Calculated properties

formula & space group & system & experiment & theory & remark & result \\
\hline
Sn4TeS7 & P3m1 & atomically thin sheet, 2-layer slab & - & r2SCAN+D3(BJ) & doubtful & electron affinity 5.68 eV \\
YAgS2 & P2/m & - & - & DFT (PBEsol) & - & bulk modulus 62 GPa \\
Y2CuS2Te2O14 & P-1 & - & - & optPBE-vdW & doubtful: it includes the strain energy of another functional's geometry & formation energy -1.98 eV/atom \\
NiPt2AgCu4 & Pmm2 & - & - & hybrid DFT (HSE06) & - & volume 13.4 Å³/atom \\
La2Rh2Au & Cmmm & (110) surface, 11.4 Å film & - & BLYP & - & computed band gap 0.00 eV \\
16H polytype of CdI2 & P63mc & - & volume = 35.47 Å³/atom (diffraction) & r2SCAN+D3(BJ) & - & volume 36.2 Å³/atom \\
B4CO4 & - & (110) surface slab, approximately 12 Å thick, indexed in the ordered unit cell, with Se on the outermost O sites & - & DFT (PBEsol) & - & ionization potential 5.29 eV \\
PtPdTe3Se & P3m1 & - & - & MS-B86bl & - & density of states within about 0.2 eV of the Fermi level 0.485 states/eV per atom \\
AlZn2SbO6 & R3 & - & - & DD-r2SCANH & - & computed band gap 4.91 eV \\
CoPt2Ni2 & I4mm & neutral Pt vacancy (next to 4 Co, 4 Ni and 4 Pt), 25-atom cell & - & DFT (PBEsol) & - & density of states within about 0.4 eV of the Fermi level 1.388 states/eV per atom; spin polarisation near the Fermi level -47.11 %; net spin moment of the cell 18.52 μB; largest spin moment on one atom 1.894 μB \\
YBiV2O8 & I-4m2 & - & Bi0.5Y0.5VO4 (alloy, I41/amd): band gap = 2.7 eV (diffuse reflectance onset) & DFT (PBEsol) & - & computed smallest direct gap 3.049 eV \\
AgSn & I4/m & (110) surface, 22.5 Å film & - & hybrid DFT (HSE06) & - & work function 4.22 eV \\
SnPtSe4 & - & sheet & - & WC & - & ionization potential 5.47 eV \\
TaRuRh2 & P4/mmm & platinum incorporated on the ruthenium sublattice, 1 out of 8 & - & DFT (r2SCAN) & - & lattice constant a 3.855 Å; lattice constant c 3.897 Å; mean distance from the doped site to its 12 nearest neighbours 2.754 Å; change in volume per atom 0.274 % \\
La4PSbAs2 & Cmmm & - & - & hybrid DFT (HSE06) & doubtful: it includes the strain energy of another functional's geometry & energy of mixing from La4PAs3 and La4PSb3 in the Cmmm structure 7.277 meV/atom \\
PbCo2F6 & P-31m & - & - & DFT (PBEsol) & - & lattice constant a 5.208 Å; lattice constant c 5.429 Å \\